{"formula": "TaGaPbO₆", "sg": "No. 149", "xc": "r²SCAN+rVV10", "V/N [A^3/atom]": 12}
{"formula": "dicalcium germanide", "sg": "No. 225", "xc": "DFT (PBE)", "V/N [A^3/atom]": 31, "observed": "Ca2Ge (P63mc): volume = 31.39 Å³/atom (diffraction)"}
{"formula": "Zn₃YN₃", "sg": "No. 166", "xc": "hybrid DFT (HSE06)", "V/N [A^3/atom]": 12}
{"formula": "NaMn2AsS", "sg": "P2/m", "xc": "DFT (r2SCAN)", "V/N [A^3/atom]": 21}